DFT results

GeSi<sub>3</sub> (space group Pmn2<sub>1</sub>, No. 31) (+1.5% biaxial strain in the (001) plane) was studied in DFT (PBE) (remark: doubtful: the gap is so narrow that the bands may be inverted), where its electron effective mass equals 0.27 electron masses. Within DFT-LDA, Hf<sub>3</sub>SnO<sub>8</sub> (hafnium tin oxide) (space group P-43m, No. 215) (at 2.5 GPa) is found to have a volume of 10.5 Å³ per atom. NbIrSi (space group Pnma) was studied in optB88-vdW, where its density of states within about 0.4 eV of the Fermi level equals 0.431 states/eV per atom. A 2D form of Cu<sub>2</sub>WS<sub>4</sub> (copper tungsten sulfide) (+4% uniaxial strain in its plane, at right angles to a shortest lattice vector) was studied in r2SCAN meta-GGA, where its electron affinity equals 4.22 eV. Within SevenNet-0 (machine-learned potential), KY<sub>3</sub>S<sub>3</sub>TeSe (space group P-6, No. 174) is found to have a volume of 41.9 Å³ per atom. Within PBE+U, RbFeNb<sub>2</sub>O<sub>7</sub> (rubidium iron niobium oxide) (space group Pmc2<sub>1</sub>, No. 26) is found to have a formation energy of -2.58 eV per atom. A sheet of GeS (on the lattice of GeSe) was studied in DFT-LDA (remark: doubtful), where its hole mass (harmonic mean over directions) equals 0.326 m_e. Within rev-vdW-DF2, In<sub>2</sub>TeSe (space group P3m1, No. 156) is found to have a bulk modulus of 24 GPa. AlBNP (space group P-6m2, No. 187) (on the lattice of GaBNP) was studied in rVV10, where its electron effective mass equals 0.25 electron masses. Na2FeO3 (space group Cmc21) (+1% biaxial strain in the (001) plane) was studied in PBE0, where its magnetic moment equals 0.00 μB per atom. MgZnO<sub>2</sub> (magnesium zinc oxide) (space group P4/mmm, No. 123) (+2% biaxial strain in the (001) plane) was studied in PET-OMAD-S (machine-learned potential), where its volume equals 9.8 Å³ per atom. Within optB86b-vdW, GaB<sub>2</sub>N<sub>2</sub>Sb (space group Cm, No. 8) is found to have a density of states within about 0.2 eV of the Fermi level of 0.284 states/eV per atom. Experimentally, Al0.5Ga1.5O3 (alloy, monoclinic beta, C2/m) has a band gap of 5.15 eV (film, XPS energy loss onset). Within GW (G₀W₀@PBE), AlGa3O6 (space group Cm) is found to have a calculated smallest direct gap of 4.809 eV. intermetallic HfTaW (space group Imma, No. 74) was studied in DFT (PBE), where its formation energy equals -0.07 eV per atom. Li2CdSiTe4 (space group I-4) (+4.5% shear strain between [100] and [001]) was studied in DFT (PBEsol), where its hole mass (harmonic mean over directions) equals 0.408 m_e. GeSi2O6 (space group C2) (-4.5% biaxial strain in the (001) plane, other dimensions held) was studied in vdW-DF2, where its electron effective mass equals 0.55 electron masses.